{"compound": "CsIrS2", "space_group": "P63/mmc", "method": "SOGGA11", "remark": "without LO-TO splitting", "top zone-centre optical mode [cm^-1]": 327}
{"compound": "MgCu2SnSe3Te", "space_group": "No. 8", "method": "DFT-r2SCAN", "theoretical lowest direct bandgap [eV]": 0.214}
{"compound": "LuSeF", "space_group": "No. 63", "method": "SOGGA", "volume [A^3/atom]": 20.0}
{"compound": "Cd2Zn3Te5", "space_group": "I-4m2", "system": "+2.4% shear strain between [100] and [001]", "method": "DFT-HSE06", "theoretical Eg [eV]": 1.76, "experiment": "Cd0.4Zn0.6Te (alloy, zincblende, F-43m): optical gap = 1.7 eV (film, direct, thermally evaporated, annealed at 400 C in Ar, UV-VIS-NIR spectroscopy)"}
{"compound": "ZnO", "space_group": "P3m1", "system": "-2.4% biaxial strain in the (0001) plane", "method": "DFT-HSE06", "volume [A^3/atom]": 11.6, "experiment": "unstrained ZnO (P63mc): volume = 11.90 Å³/atom (298 K, diffraction)"}
{"compound": "ZnGa2Se3Te", "space_group": "P1", "method": "DFT-PBEsol", "remark": "doubtful", "static k value": 11.8}
{"compound": "PtZnAg2", "space_group": "P-6m2", "system": "on the lattice of PtAuAg2", "method": "DFT-HSE06", "DOS within ~0.2 eV of EF [states/eV per atom]": 0.256}
{"compound": "Mo2Si2C", "space_group": "No. 194", "system": "in the unit cell of Mo2Ga2C", "method": "DFT-PBEsol", "DOS within ~0.2 eV of EF [states/eV per atom]": 0.619}
{"compound": "Cd2HgZnSTe3", "space_group": "No. 38", "method": "HISS", "reciprocal of the direction-averaged inverse hole effective mass [m_0]": 0.216, "energy of mixing ΔE_mix (reference states: Cd3ZnSTe3 and Hg3ZnSTe3, both in space group Amm2) [meV atom⁻¹]": -10.83}
{"compound": "AgAlSeTe", "space_group": "No. 24", "method": "PET-OMat-S (machine-learned potential)", "compression modulus [GPa]": 44}
{"compound": "K2AcScSe4", "space_group": "No. 10", "method": "MACE-MPA-0 (machine-learned potential)", "volume [A^3/atom]": 31.1}
{"compound": "Co2NiRu5", "space_group": "No. 139", "method": "PET-OMat-S (machine-learned potential)", "remark": "without LO-TO splitting", "top zone-centre optical mode [cm^-1]": 228}
{"compound": "Sc3PdGa2", "space_group": "No. 123", "method": "PET-OMat-S (machine-learned potential)", "compression modulus [GPa]": 85}
{"compound": "Al5P3As2", "space_group": "C2", "method": "DFT (LDA)", "volume [A^3/atom]": 20.9}
{"compound": "LaOBr", "space_group": "No. 129", "system": "P = 1.5 GPa", "method": "DFT-PBEsol", "volume [A^3/atom]": 20.2, "experiment": "LaOBr (P4/nmm) at ambient pressure: volume = 21.31 Å³/atom (diffraction)"}
{"compound": "ZnInAl3", "space_group": "Cm", "method": "DFT-PBEsol", "DOS within ~0.2 eV of EF [states/eV per atom]": 0.424, "G_VRH [GPa]": 16.16, "Hill Young's modulus EH [GPa]": 44.65, "VRH Poisson's ratio": 0.381, "longitudinal wave velocity of the polycrystalline aggregate [km/s]": 4.306, "speed of sound (shear waves, polycrystal) [km/s]": 1.885}
{"compound": "Mg2Al2Te4Se", "space_group": "No. 164", "system": "uniaxial [1-100] strain of +1%", "method": "rVV10", "elastic strain energy [meV atom⁻¹]": 0.500, "longitudinal stress in uniaxial tension (+) or compression (−) [GPa]": 0.545}
{"compound": "Sr3CaS4", "space_group": "No. 221", "method": "DFT-PBEsol", "volume [A^3/atom]": 25.6}
{"compound": "WP2", "space_group": "No. 12", "method": "DFT-r2SCAN", "formation energy from the elements [eV/atom]": -0.38}
{"compound": "VFeBi", "space_group": "No. 194", "method": "DFT-PBEsol", "wavenumber of the lowest-lying optical phonon at the Brillouin zone centre (negative if imaginary) [cm^-1]": 39.83}
{"compound": "Ta5Bi", "space_group": "No. 65", "method": "DFT-r2SCAN", "DOS within ~0.4 eV of EF [states/eV per atom]": 0.656, "highest zone-center phonon frequency of the computed cell [cm^-1]": 186.2}
{"compound": "Sc6Ni2RuIr3", "space_group": "No. 12", "method": "DFT-PBEsol", "remark": "doubtful: it relaxed to a cell whose proportions differ from the given one's by over 8%", "theoretical Eg [eV]": 0.00}
{"compound": "In4NAs3", "space_group": "No. 160", "system": "-1.6% (0001) biaxial strain", "method": "DFT-r2SCAN", "a-axis lattice constant [Å]": 4.062, "unit cell dimension c [Å]": 41.16, "D_calc [g cm⁻³]": 5.912, "avg. NN distance rNN [Å]": 2.447, "shortest As–neighbor distance in the first coordination shell [Å]": 2.565, "distance from As to its farthest first-shell neighbor [Å]": 2.643}
{"compound": "D019 Fe3Sn", "space_group": "No. 194", "system": "+3.6% shear, axes [11-20] and [0001]", "method": "DFT-r2SCAN", "remark": "without LO-TO splitting", "top zone-centre optical mode [cm^-1]": 269}